Calculated properties

Crystal	Symmetry	Functional	Average volume per atom [A^3/atom]	measured
Nd3AgSiSe7	P63	r2SCAN+rVV10	24.7	-
Rh2TcW	P4/mmm	r2SCAN	14.2	-
P4Y2Zn3	P3m1	r2SCAN	20.1	-
Cu3Sn	Pnma	r2SCAN	14.6	Cu3Sn (Cmcm): volume 14.29 Å³/atom (293 K, diffraction)
La2NiI2	P-6m2	r2SCAN	37.6	-
AgCsSe	P63/mmc	HSE06+D3	30.5	-
Ag3Ca2Pb3Y	P-6m2	PBEsol	24.7	-
Li2ZnCl4	I-42m	r2SCAN	23.3	Li2ZnCl4 (Fd-3m): volume 19.77 Å³/atom (diffraction)
P2S6Sn	R3	r2SCAN	24.0	-
rubidium metaarsenite	I-4	r2SCAN	21.1	RbAsO2 (Pbcm): volume 19.13 Å³/atom (diffraction)
AsCuMgPSc	P3m1	r2SCAN	18.1	-
BeC2Li2N4	P42/mcm	HSE06	12.5	-